| Formula | Symmetry | Case | experiment | Functional | Atomic volume [Å3/atom] |
|---|---|---|---|---|---|
| PbBa₂S₃ | P3̄m1 | - | - | PBEsol | 29.7 |
| C₆H₈N₃O₅Re | P1̄ | at p = 2 GPa | C6H8N3O5Re (P-1) at ambient pressure: volume 10.56 Å³/atom (292 K, diffraction) | HSE06+D3(BJ) | 9.2 |
| Ni₆TaGe | P4/mmm | - | - | PBEsol | 11.4 |
| CuK₄RbAs₂ | R3̄m | - | - | PET-MAD-S 1.6 (machine-learned potential) | 31.3 |
| InCuPb₂O₃S | P4/nmm | - | - | HSE06 | 16.3 |
| TaO₂ | Fmm2 | - | TaO2 (I41/a): volume 11.31 Å³/atom (diffraction) | r2SCAN+D3(BJ) | 12.5 |
| CdZnTe₂ | P4̄m2 | +3% strain applied along the [110] axis | - | r2SCAN | 32.0 |
| MgLaNi2Sb2 | P-3m1 | - | - | PBEsol | 19.7 |